[r2SCAN+rVV10] C18H15N3O4 (P-1): mean atomic volume = 9 Å³ per atom
[r2SCAN+U] K2VW3O12 (C2/m): mean atomic volume = 15 Å³ per atom
[r²SCAN] Sr₂F₅ (Ibam): mean atomic volume = 14 Å³ per atom
[r²SCAN] Ti₂PdAl (Cmmm): mean atomic volume = 16 Å³ per atom
[r²SCAN] PaVO₅ (C2/c): mean atomic volume = 17 Å³ per atom
[r²SCAN] In12Ga7Sn (R-3): mean atomic volume = 24 Å³ per atom
[r2SCAN+rVV10] C₇H₇NO₂ (P2₁): mean atomic volume = 9 Å³ per atom [measured: volume 9.82 Å³/atom (150 K, diffraction)]
[r2SCAN+rVV10] Cs₂NaNdI₆ (Fm3̄m): mean atomic volume = 46 Å³ per atom
[r2SCAN+U] KGdCuO₃ (C2/m): mean atomic volume = 14 Å³ per atom
[r²SCAN] Cr2FeIr3 (Cmmm): mean atomic volume = 13 Å³ per atom
[r²SCAN] Ba4AgSn (C2/c): mean atomic volume = 47 Å³ per atom
[r²SCAN] Cu7Se2S2 (Cmmm): mean atomic volume = 16 Å³ per atom